Computed values

Q: What does r2SCAN meta-GGA give for tetragonal TaRhRu2 [No. 123]?
A: The formation energy is -0.36 eV per atom.

Task: estimate the DFT (PBE) result for hexagonal Ni3N [No. 182] (remark: doubtful: it includes the strain energy of another functional's geometry).
Answer: formation energy 0.04 eV per atom

Q: What does PET-OMat-S (machine-learned potential) give for tetragonal SnZnS2 [No. 115]?
A: The formation energy is -0.41 eV per atom.

Task: estimate the DFT (PBE) result for tetragonal TiSiC2 [No. 115].
Answer: formation energy -0.14 eV per atom

Task: estimate the SCAN result for hexagonal ZrWC2 [No. 187] (remark: doubtful: it includes the strain energy of another functional's geometry).
Answer: formation energy -0.42 eV per atom

Task: estimate the MACE-MPA-0 (machine-learned potential) result for tetragonal TaAlRu2 [No. 123].
Answer: formation energy -0.67 eV per atom

Task: estimate the r2SCAN meta-GGA result for Cs2AgBiCl6 double perovskite.
Answer: formation energy -1.57 eV per atom

Q: What does TPSS give for cubic AgMo3 [No. 221]?
A: The formation energy is 0.40 eV per atom.

Q: What does DFT (PBEsol) give for tetragonal MgPb2S2Se [No. 139]?
A: The formation energy is -0.77 eV per atom.

Q: What does DFT (PBE) give for rhombohedral CuInSe2 [No. 166]?
A: The formation energy is -0.29 eV per atom.
In the lab, CuInSe2 (I-42d) shows a formation enthalpy of -200 kJ/mol.

Q: What does PBE+D3 give for CsO3Cl [R3m]?
A: The formation energy is -0.98 eV per atom.
Experimentally, it has a formation enthalpy of -411.7 kJ/mol (298.15 K, National Bureau of Standards evaluation of thermochemical measurements).

Task: estimate the PET-OMat-S (machine-learned potential) result for MgCu2-type ZrW2.
Answer: formation energy -0.13 eV per atom

Q: What does DFT (PBEsol) give for hexagonal ordered Hf0.25Zr0.75N [No. 187]?
A: The formation energy is -1.88 eV per atom.

Task: estimate the DFT (PBEsol) result for TaReMoP3 [P-6].
Answer: formation energy -0.70 eV per atom

Task: estimate the PET-OMAD-S (machine-learned potential) result for Sr2Bi [I4/mmm].
Answer: formation energy -0.80 eV per atom

Q: What does PET-OMAD-S (machine-learned potential) give for Ge2Si [I41/amd]?
A: The formation energy is 0.01 eV per atom.